Simulation summary

We ran r²SCAN with HSE06 band edges on Mg vacancy in MgIn2S4 (Fd-3m) (in the growth that favours it most) (remark: further charges may be stable) and found that its defect formation energy ΔHD,q (q = +4, EF = EV) is -2.30 eV, its defect formation energy ΔHD,q (q = +2, EF = EV) is -0.67 eV, its defect formation energy ΔHD,q (q = +1, EF = EV) is 0.98 eV, its defect formation energy ΔHD,q (q = 0, EF = EV) is 2.29 eV and its defect formation energy ΔHD,q (q = -2, EF = EV) is 3.87 eV.
We ran r²SCAN+rVV10 on the (001) orthorhombic Sc2TeS2 surface (Immm, no. 71) (top layer half a layer of Te, then Sc, from the bulk band edges) and found that its CBM depth below vacuum is 5.24 eV.
As measured, La2CuO4 (Cmce) has a volume of 13.58 Å³/atom (diffraction). We ran r2SCAN meta-GGA on T-lanthanum copper oxide (I4/mmm, no. 139) and found that its average volume per atom is 13.5 Å³ per atom.
We ran r2SCAN meta-GGA on the (010) monoclinic In5S7 surface (C2/m, no. 12) (top layer In5S7, then In5S7) and found that its average surface stress (fxx + fyy)/2 (positive in tension) is 0.7 N/m.
We ran r2SCAN meta-GGA on a neutral B monovacancy in AlB2-type chromium diboride (P6/mmm, no. 191) (boron-rich environment) and found that its defect formation energy (no ionic relaxation) is 1.40 eV and its change in total magnetization is 0.3 Bohr magnetons.
When a N-for-P substitution in cubic aluminum monophosphide (under the most favorable growth conditions for the defect) is calculated with r²SCAN with HSE06 band edges, the formation energy with the Fermi level at midgap is 1.71 eV.
We ran r2SCAN meta-GGA on a complex of a N monovacancy and a Be-for-Al substitution in 2H-aluminium nitride (remark: at or just beyond a band edge in HSE06) and found that its charge-state transition level (-1/-2) referenced to the VBM is 5.13 eV.
When the (111) cubic TaMnFeAl surface (F-43m, no. 216) (top layer Ta, then Fe and, on the other side, top layer Mn, then Al) is calculated with r2SCAN meta-GGA, the γ_avg is 2.37 J/m2 and the isotropic part of the mean tensile surface stress is 3.6 N/m.
When a random substitutional alloy of Cr0.5Zr0.5N (Fm-3m, no. 225) is calculated with r2SCAN meta-GGA, the heat of mixing is 119.5 meV atom⁻¹, the ΔH_mix/[x(1 − x)] is 0.956 eV per shared site, the density is 6.64 g cm⁻³ and the excess volume relative to Vegard's law is 3.0 %.
We ran HSE06 hybrid DFT on a Ta-for-Zr substitution in monoclinic zirconium(IV) oxide (remark: further charges may be stable) and found that its ZPL energy for hole capture by the 0 charge state is 4.57 eV, its relaxation energy for hole capture in charge state 0 is 0.84 eV, its average phonon energy for hole capture in charge state 0 is 81 meV, its Huang–Rhys factor (lower bound) for hole capture in the 0 charge state is 10.4, its classical barrier for nonradiative hole capture in charge state 0 is 4.11 eV and its emission peak energy for radiative hole capture in charge state 0 is 3.72 eV.
When a P antisite on the In site in cubic ordered In0.25Al0.75P (P-43m, no. 215) (under the most favorable growth conditions for the defect) is calculated with r²SCAN with HSE06 band edges, the defect formation energy ΔHD,q (q = +2, EF = EV) is -0.80 eV, the defect formation energy ΔHD,q (q = +1, EF = EV) is 0.41 eV, the defect formation energy ΔHD,q (q = 0, EF = EV) is 2.00 eV, the defect formation energy ΔHD,q (q = -1, EF = EV) is 4.16 eV and the defect formation energy ΔHD,q (q = -2, EF = EV) is 6.85 eV.
When the (010) triclinic sodium lithium carbonate surface (P1, no. 1) (top layer Na, then O, from the bulk band edges) is calculated with r2SCAN meta-GGA, the CBM depth below vacuum is -0.44 eV.
We ran r²SCAN+rVV10 on orthorhombic InTe3 (Cmcm, no. 63) and found that its interlayer d-spacing of the bulk is 12.81 Å and its shortest interatomic distance between layers is 4.06 Å.
When the (01-12) rhombohedral Ca2Pd3Ge surface (R-3m, no. 166) (top layer PdGe, then Ca) is calculated with r2SCAN meta-GGA, the work function φ is 4.02 eV.
We ran r2SCAN meta-GGA on the (110) surface of Cu3Se2 (P-421m) (ending in Cu2Se2 over Cu and, on the other side, ending in Cu over Se) and found that its γ_avg is 0.50 J/m2 and its isotropic part of the mean tensile surface stress is 0.8 N/m.
We ran r2SCAN meta-GGA on the (211) surface of CaPd3V4O12 (Im-3) (ending in O over O and, on the other side, ending in O over O and O) and found that its γ_avg is 0.87 J/m2 and its isotropic part of the mean tensile surface stress is -0.6 N/m.
When rhombohedral technetium(III) chloride (R-3m, no. 166) is calculated with r²SCAN+rVV10, the monolayer thickness between outermost atomic centers is 6.88 Å, the interlayer d-spacing of the bulk is 6.67 Å and the shortest interatomic distance between layers is 3.44 Å.
We ran HSE06 hybrid DFT on the (001) triclinic C8H7NdO9 surface (P-1, no. 2) (top layer O (out of HO), then O, half a layer of C, H, H (out of HO) and HO, from the bulk band edges) (remark: 4f levels left out) and found that its ionization potential (IP) is 9.94 eV.
We ran r²SCAN with HSE06 band edges on a C-for-O substitution in triclinic Hf2ON2 (P1, no. 1) (on the 1a site, fractional coordinates 0.24, 0.78, 0.74) (remark: further charges may be stable) and found that its zero-phonon line (ZPL) for electron capture at q = -1 is 1.93 eV, its E_rel (e⁻ capture at q = -1) is 0.72 eV, its ⟨ħω⟩ (e⁻ capture, initial q = -1) is 54 meV, its lower limit of the Huang-Rhys parameter for electron capture at q = -1 is 13.2, its classical CC-diagram barrier to nonradiative electron trapping by a defect of charge -1 is 0.51 eV and its PL band maximum ħω_max for radiative capture of a CBM electron in charge state -1 is 1.21 eV.
When the (10-1) surface of BiAs3S6 (P21/m) (ending in As over S) is calculated with r²SCAN+rVV10, the E_surf is 0.23 J/m2.
We ran r2SCAN meta-GGA on the (10-11) hexagonal Pt2B surface (P63/mmc, no. 194) (top layer B, then Pt) and found that its displacement of surface boron atoms away from the middle of the slab is -0.26 Å.
We ran HSE06 hybrid DFT on Mg on In's site next to Si on In's site in bixbyite In2O3 (Ia-3) and found that its magnetic moment (q = +1) is 1 Bohr magnetons and its magnetic moment (q = 0) is 0 Bohr magnetons.
When the (001) orthorhombic SrNiGe2 surface (Cmcm, no. 63) (top layer SrNiGe2, then SrNiGe2) is calculated with r2SCAN meta-GGA, the average surface stress (fxx + fyy)/2 (positive in tension) is 2.2 N/m.
When a Ru-for-Zn substitution in zinc blende ZnSe is calculated with r²SCAN with HSE06 band edges, the number of unpaired electrons per defect of charge +2 is 0.00, the number of unpaired electrons per defect of charge +1 is 1, the number of unpaired electrons per defect of charge 0 is 2 and the number of unpaired electrons per defect of charge -1 is 3.
We ran HSE06 hybrid DFT on the (102) tetragonal Zn3BeS4 surface (I-42m, no. 121) (top layer S, then Zn3BeS2, from the bulk band edges) and found that its ionization potential (IP) is 6.84 eV.
We ran r²SCAN with HSE06 band edges on a F-for-S substitution in tetragonal AgCd2AlS4 (I-42m, no. 121) (under the most favorable growth conditions for the defect) (remark: further charges may be stable) and found that its defect formation energy ΔHD,q (q = +1, EF = EV) is 0.20 eV and its defect formation energy ΔHD,q (q = -1, EF = EV) is 4.09 eV.
We ran DD-RSH-CAM on a S monovacancy in orthorhombic ordered W0.5Mo0.5S2 (Cmm2, no. 35) (site multiplicity 4, Wyckoff letter e, coordinates 0 0.12 0.33) and found that its acceptor ionization energy (0/-1) is 0.82 eV and its charge-state transition level (0/-1) under the CBM is 0.75 eV.
When Sr2SiO4 (phase not stated) is measured, the density is 4.5 g/cm³. When β-distrontium silicate (P21/c, no. 14) is calculated with r2SCAN meta-GGA, the hull distance is 0.0 meV atom⁻¹, the atomization energy per atom is 6.10 eV/atom and the density is 4.54 g cm⁻³.
When a Ti-for-Nb substitution in orthorhombic LaMg2NbN4 (Pmn21, no. 31) is calculated with r²SCAN with HSE06 band edges, the zero-phonon line (ZPL) for electron capture at q = 0 is 2.63 eV, the E_rel (e⁻ capture at q = 0) is 0.37 eV, the ⟨ħω⟩ (e⁻ capture, initial q = 0) is 59 meV, the lower limit of the Huang-Rhys parameter for electron capture at q = 0 is 6.3, the classical CC-diagram barrier to nonradiative electron trapping by a defect of charge 0 is 3.49 eV and the PL band maximum ħω_max for radiative capture of a CBM electron in charge state 0 is 2.27 eV.
We ran PBE0 on F on O's site next to Sr on Hf's site in monoclinic HfO2 (P21/c) (remark: the host may rearrange around F_O–Sr_Hf(+1)) and found that its charge-state transition level (+1/-1) referenced to the VBM is 1.41 eV.
We ran r²SCAN+rVV10 with HSE06 band edges on a Se monovacancy in 2H-molybdenum(IV) selenide (under the most favorable growth conditions for the defect) (remark: The perfect crystal gains by a distortion that a defect or a carrier set off in another calculation, so it is probably unstable at 0 K, and these numbers are for the undistorted form) and found that its defect formation energy ΔHD,q (q = 0, EF = EV) is 1.91 eV, its defect formation energy ΔHD,q (q = -1, EF = EV) is 2.90 eV and its defect formation energy ΔHD,q (q = -2, EF = EV) is 4.50 eV.
When Cu_i migration in orthorhombic disilicon dinitride oxide (q = +1) is calculated with CCSD(T) embedded in RPA+ (remark: this method missed its lab check), the [0 0 1] migration barrier is 0.33 eV.